Calculated properties

We ran PBEsol on orthorhombic SrCuInSeS2 (space group No. 36) and found that its volume is 21.0 Å³/atom.
When monoclinic Y2Al3Si2 (space group No. 12) is calculated with r2SCAN+SOC, the volume is 19.0 Å³/atom. In the lab, it shows a volume of 19.11 Å³/atom (293 K, diffraction).
We ran PBEsol on BaIrRhP2 (space group I-4m2) and found that its volume is 19.3 Å³/atom.
When trigonal Ca2Au6Sb (space group No. 164) is calculated with SevenNet-l3i5 (machine-learned potential), the volume is 22.6 Å³/atom.
When orthorhombic Pd5AuCu4 (space group No. 38) is calculated with EAM (force field) (remark: doubtful: it relaxed to a cell whose proportions differ from the given one's by over 8%), the volume is 13.9 Å³/atom.
When CoRu3Cu3 (space group Imm2) is calculated with PET-OMat-S (machine-learned potential), the volume is 12.7 Å³/atom.
When RbSeO4F (space group P-1) is calculated with SevenNet-l3i5 (machine-learned potential), the volume is 18.8 Å³/atom.
When orthorhombic Hf4AuSiC2 (space group No. 38) is calculated with r2SCAN+D3(BJ)-ATM, the volume is 15.8 Å³/atom.
When orthorhombic YLuAu6 (space group No. 25) is calculated with HSE06, the volume is 19.5 Å³/atom.
We ran PBEsol on tetragonal Ag2CdSiTe4 (space group No. 121) and found that its volume is 30.7 Å³/atom.
We ran PET-MAD-S 1.6 (machine-learned potential) on TiNbCAs (space group P-3m1) and found that its volume is 13.8 Å³/atom.
We ran r2SCAN on Ba2Au3 (space group Cmcm) and found that its volume is 30.8 Å³/atom.
When Pb4Cd2Se5Te (space group P-3m1) is calculated with optB88-vdW, the volume is 29.4 Å³/atom.
When tetragonal RuNi4Al5 (space group No. 83) is calculated with PBEsol, the volume is 12.1 Å³/atom.
When orthorhombic HfZr2AlN (space group No. 63) is calculated with HSE06, the volume is 17.1 Å³/atom.
We ran HSE06 on orthorhombic CsRb3Pt2Bi4 (space group No. 38) and found that its volume is 39.4 Å³/atom.
When LaScNiP2 (space group P63mc) is calculated with PBEsol, the volume is 18.4 Å³/atom.
We ran HSE06 on CsMnBr3 (space group P63/mmc) (remark: not the ground state) and found that its volume is 34.6 Å³/atom. When CsMnBr3 (P63/mmc) is measured, the volume is 32.76 Å³/atom (diffraction).
We ran PBEsol on tetragonal Cs2PtF4BrCl (space group No. 107) and found that its volume is 23.0 Å³/atom.
We ran PBEsol on rhombohedral Ca3Zn5Ru2O12 (space group No. 155) and found that its volume is 11.6 Å³/atom.
We ran r2SCAN on tetragonal LaIrRhSnP (space group No. 129) and found that its volume is 18.8 Å³/atom.
We ran MACE-MPA-0 (machine-learned potential) on tetragonal FeRh4ZnPb2 (space group No. 123) and found that its volume is 16.2 Å³/atom.
When Cd2Ge2P3As (space group C2) is calculated with PET-OMat-S+D3(BJ) (machine-learned potential), the volume is 23.0 Å³/atom.
We ran PET-MAD-S 1.6+D3(BJ) (machine-learned potential) on Ge (space group P42/mnm) and found that its volume is 25.9 Å³/atom. When Ge (Fd-3m) is measured, the volume is 22.64 Å³/atom (298 K, diffraction).